GFN1-xTB (tight binding) run on WC-type ZrS (P-6m2), (10-10) in-plane biaxial strain of -2% finished: average volume per atom = 19 Å3/atom [experimental value: unstrained ZrS (P4/nmm): volume 19.88 Å³/atom (diffraction)]
DFT-PBEsol run on AuNa4Br2Cl (P2/m) finished: average volume per atom = 25 Å3/atom
DFT-PBEsol run on palmierite-type V2Sr3O8 finished: average volume per atom = 14 Å3/atom [experimental value: volume 14.10 Å³/atom (diffraction)]
EAM (force field) run on ω-Zr (P6/mmm) finished: average volume per atom = 23 Å3/atom [experimental value: Zr (Im-3m): volume 23.72 Å³/atom (diffraction)]
DFT-PBEsol run on Sc2KF7 (Cmmm) finished: average volume per atom = 14 Å3/atom
DFT-r2SCAN run on BaCu3O4 (Cmmm), +1.5% uniaxial strain along [001] finished: average volume per atom = 15 Å3/atom [experimental value: unstrained BaCu3O4 (Cmmm): volume 14.80 Å³/atom (diffraction)]
PET-OMAD-S (machine-learned potential) run on AlBN2 (P-4m2), (001) in-plane biaxial strain of +1% finished: average volume per atom = 8 Å3/atom
r2SCAN+SOC run on MoRu2IrAl2 (I4mm) finished: average volume per atom = 14 Å3/atom